Simulation summary

Sc<sub>3</sub>SbSe<sub>3</sub>Te<sub>3</sub> [Cm] by GGA-PBEsol → average Sc-site bond length (6 nearest neighbors) 2.817 Å
VTiGe<sub>2</sub>Si<sub>2</sub> [C2], [010], [100] shear strain component = +1.2% by GGA-PBEsol → near-Fermi-level density of states (DOS, window half-width ≈ 0.2 eV) 0.356 states/eV per atom, strain energy 0.709 meV atom⁻¹, shear stress component 1.363 GPa
ordered Si<sub>0.5</sub>Ge<sub>0.5</sub>C<sub>7</sub> [Imm2] by PET-MAD-S 1.6 (machine-learned potential) → enthalpy of formation 0.55 eV atom⁻¹
ordered Ga<sub>0.5</sub>Sc<sub>0.5</sub>BN<sub>2</sub> [P3m1] by rev-vdW-DF2 → ρ<sub>calc</sub> 4.336 g/cm3, average nearest-neighbor distance 1.748 Å, a-axis lattice constant 2.859 Å, length of lattice vector c 10.41 Å, average Sc-site bond length (4 nearest neighbors) 2.082 Å
Sn<sub>3</sub>ZrS<sub>8</sub>, 2D form by LDA (remark: doubtful: the differences between the cells may be largely numerical noise or rounding) → directional harmonic mean hole mass ⟨1/m<sub>h</sub>*⟩⁻¹ 0.360 m₀
ordered Sn<sub>0.5</sub>Ge<sub>0.5</sub>O [P4/nmm], +1.5% (001) biaxial strain by r2SCAN+rVV10 → strain perpendicular to the (001) plane -0.777 %
Sn<sub>7</sub>SSe<sub>3</sub>Te<sub>3</sub> [Cm] by GGA-PBEsol → mean atomic volume 28.0 A^3/atom
CuNiCo<sub>10</sub> [P3m1], +0.8% (0001) biaxial strain by GGA-PBE → a-axis lattice constant 2.522 Å, length of lattice vector c 24.33 Å, ρ<sub>calc</sub> 8.819 g/cm3, average nearest-neighbor distance 2.466 Å, min. Ni–1NN distance 2.497 Å, longest Ni bond length in the first coordination shell 2.522 Å
Mg3SSeTe [P3m1], at 1 GPa by WC → electron effective mass m* 0.20 m₀
ordered Hf<sub>0.25</sub>Zr<sub>0.75</sub>S<sub>2</sub> [I-42m] by PET-OMat-S (machine-learned potential) → enthalpy of formation -1.34 eV atom⁻¹
ordered Ge<sub>0.5</sub>Sn<sub>0.25</sub>Si<sub>0.25</sub>O<sub>2</sub> [Immm] by GGA-PBEsol → longest Sn bond length in the first coordination shell 2.030 Å
ordered Co<sub>2</sub>Hf<sub>0.5</sub>Zr<sub>0.5</sub>Si<sub>2</sub> [C2/m], +0.75% [001] uniaxial strain by GGA-PBE → longest Si bond length in the first coordination shell 2.342 Å, ⟨ε<sub>⊥</sub>⟩ -0.209 %
ordered Ta<sub>0.5</sub>Nb<sub>0.5</sub>C [P-6], -3% (10-10) biaxial strain by PET-OMAD-S (machine-learned potential) → mean atomic volume 11.6 A^3/atom
PdN<sub>2</sub> [I4<sub>1</sub>/amd] by GGA-PBE → ρ<sub>calc</sub> 5.858 g/cm3, average nearest-neighbor distance 2.014 Å, a-axis lattice constant 3.935 Å, length of lattice vector c 9.845 Å, average N-site bond length (3 nearest neighbors) 2.020 Å
ordered Hf<sub>0.25</sub>Zr<sub>0.25</sub>Ti<sub>0.5</sub>N [Pmmm] by GGA-PBEsol → enthalpy of formation -1.86 eV atom⁻¹
ordered Hf<sub>0.5</sub>Zr<sub>0.5</sub>Mo<sub>2</sub> [F-43m], -1% [001] uniaxial strain by GGA-PBE → near-Fermi-level density of states (DOS, window half-width ≈ 0.2 eV) 0.547 states/eV per atom, strain energy 0.976 meV atom⁻¹, uniaxial stress (tension positive) -1.589 GPa
Ta<sub>2</sub>O<sub>5</sub> [Cmmm], +1% (100) biaxial strain by r²SCAN (remark: doubtful) → electron effective mass m* 0.44 m₀
ordered Sn<sub>0.5</sub>Ge<sub>1.5</sub>SiN<sub>4</sub> [Imm2], -2% (001) biaxial strain by PET-OMat-S (machine-learned potential) → mean atomic volume 9.9 A^3/atom
rocksalt LiCl [Fm-3m], uniaxially strained by +2% along [111], zero transverse strain by GGA-PBE → calculated E<sub>g</sub> 6.05 eV [experiment: unstrained LiCl (NaCl structure, Fm-3m): band gap 9.5 eV (approximate value)]
Al<sub>2</sub>Ca [P6/mmm], input structure in space group P-3m1 by vdW-DF-cx → near-Fermi-level density of states (DOS, window half-width ≈ 0.2 eV) 0.428 states/eV per atom, relative energy vs. the P6/mmm polymorph -2.20 meV atom⁻¹
PtLa<sub>2</sub>O<sub>4</sub> [Fmmm], lattice fixed to that of La<sub>2</sub>NiO<sub>4</sub> by GGA-PBE (remark: doubtful) → near-Fermi-level density of states (DOS, window half-width ≈ 0.4 eV) 0.202 states/eV per atom
InAl2As2Sb [Cm], on the lattice of GaAl2As2Sb by HSE06@PBE → calculated E<sub>g</sub> 1.67 eV
RhGe [F-43m] by r²SCAN → mean atomic volume 20.2 A^3/atom [experiment: RhGe (Pnma): volume 15.01 Å³/atom (diffraction)]
VCrO<sub>3</sub> [R3c], [1-100], [11-20] shear strain component = +1.5% by LDA → magnetic moment per atom 0.20 μB per atom
ordered Ca<sub>0.5</sub>Sr<sub>0.5</sub>TaO<sub>3</sub> [P4/mmm] by GGA-PBEsol → stiffness matrix element C33 420.9 GPa, stiffness matrix element C44 35.15 GPa, ν<sub>VRH</sub> 0.342, polycrystalline P-wave velocity 6.227 km/s, transverse acoustic velocity v<sub>T</sub> in polycrystalline form 3.051 km/s, elastic Debye temperature θ<sub>D</sub> 436.1 K
NiO, 2D form, under an in-plane biaxial strain of -0.75% by HSE03 (remark: doubtful: the cells may be in different spin or electronic states, so their differences needn't come from the stated change) → magnetic moment per atom 0.01 μB per atom
Fe<sub>6</sub>Ru [C2/m], uniaxially strained by +3% along [010], zero transverse strain by GGA-PBEsol → average nearest-neighbor distance 2.424 Å, min. Ru–1NN distance 2.474 Å, longest Ru bond length in the first coordination shell 2.880 Å
ordered WS<sub>1.5</sub>Se<sub>0.5</sub>, 2D form, uniaxial strain of +0.5% parallel to the shortest primitive vector by r²SCAN (remark: doubtful) → IP 5.52 eV
ordered Sn<sub>0.25</sub>Si<sub>0.75</sub>O<sub>2</sub> [Imm2] by SevenNet-0 (machine-learned potential) → K<sub>0</sub> 231 GPa
YLiS<sub>2</sub> [R-3m], lattice fixed to that of LiScS<sub>2</sub> by PET-OMat-S (machine-learned potential) → K<sub>0</sub> 80 GPa
HfSiO4 [P21], -3% biaxial strain in the (001) plane by GGA-PBEsol → a-axis lattice constant 7.685 Å, b-axis lattice constant 7.712 Å, length of lattice vector c 7.915 Å, ρ<sub>calc</sub> 3.831 g/cm3, average nearest-neighbor distance 1.723 Å, min. Hf–1NN distance 1.919 Å [experiment: unstrained HfSiO4 (tetragonal, I41/amd): density 7 g/cm³ (298 K)]
ordered Sn<sub>0.2</sub>Si<sub>0.8</sub>C [I-4m2], +1.5% (001) biaxial strain by GGA-PBE → mean atomic volume 11.8 A^3/atom